Simulation summary

| Compound | Space group | System | measured | Theory | Remark | Result |
|---|---|---|---|---|---|---|
| tetragonal perovskite BTO | - | -0.5% [001] uniaxial strain | unstrained BaTiO3 (P4mm): band gap 3.25 eV | TPSS | - | calculated band gap 2.0 eV |
| ordered CdS0.5Se0.5 | Cm, no. 8 | Cm site ordering, fraction of unlike pairs = 50% | - | Stillinger-Weber (force field) | - | volume 26 Å³/atom |
| TiMoCoNi | F-43m | - | - | PBE | - | density of states within about 0.2 eV of the Fermi level 1.315 states/eV per atom; mean Fermi velocity 1.966 10⁵ m/s; Drude plasma energy (mean over directions) 3.871 eV; resistivity times mean free path, ρλ (mean over directions) 8.780 10⁻¹⁶ Ω m² |
| TaSi4C5 | P3m1 | +1.5% biaxial strain in the (0001) plane | - | PBEsol | - | volume 11 Å³/atom |
| LiFeAs (lithium iron arsenide) | P4/nmm, no. 129 | - | volume 14.94 Å³/atom (100 K, diffraction) | PBEsol | - | volume 14 Å³/atom |
| TiTaSi4 | F222, no. 22 | +1.5% [100] uniaxial strain | - | r2SCAN | - | density of states within about 0.2 eV of the Fermi level 0.239 states/eV per atom; energy relative to the unstrained cell 3.536 meV/atom; uniaxial stress, positive in tension 5.290 GPa |
| Fe2Co3Ni3 | Pmmm | - | - | LDA | - | density of states within about 0.2 eV of the Fermi level 0.950 states/eV per atom; spin polarisation near the Fermi level -30.40 %; largest spin moment on one atom 2.481 μB |
| Al2NP | P-4m2, no. 115 | - | - | PET-OMAD-S (machine-learned potential) | without LO-TO splitting | highest zone-center phonon frequency 534 cm-1 |
| InGaSSe | P-6m2, no. 187 | - | - | PET-OMAD-S+D3(BJ) (machine-learned potential) | - | bulk modulus 38 GPa |
| Ni2InSn | Fm-3m, no. 225 | under biaxial strain of +1% in the (001) plane | - | SCAN | - | density of states within about 0.2 eV of the Fermi level 0.325 states/eV per atom; mean Fermi velocity 8.087 10⁵ m/s |
| Ti3NbSi2Ge2 | Pmmm, no. 47 | P = 8 GPa | - | r2SCAN | - | density of states within about 0.2 eV of the Fermi level 0.526 states/eV per atom |
| BiBr3 (bismuth tribromide) | P-31m, no. 162 | - | - | PBE+D3(BJ) | - | hole mass (harmonic mean over directions) 1.260 m_e |
| MnCoPd2 | Pmmm | - | - | r2SCAN | - | density of states within about 0.2 eV of the Fermi level 0.705 states/eV per atom; mean Fermi velocity 3.748 10⁵ m/s; spin polarisation near the Fermi level -62.28 %; largest spin moment on one atom 4.018 μB |
| B2 rubidium iodide | - | under biaxial strain of -2% in the (001) plane | unstrained RbI (Fm-3m): volume 49.47 Å³/atom (diffraction) | PET-MAD-S 1.6+D3(BJ) (machine-learned potential) | - | volume 40 Å³/atom |
| ordered Zr0.5Ti0.5Si | P2_1/m, no. 11 | - | - | LAK | - | density of states within about 0.2 eV of the Fermi level 0.246 states/eV per atom |
| HfZr2TiO8 | R-3m, no. 166 | - | - | PBEsol | - | lattice constant a 3.545 Å; lattice constant c 34.20 Å; density 7.182 g/cm³; mean distance to the nearest neighbour 2.126 Å |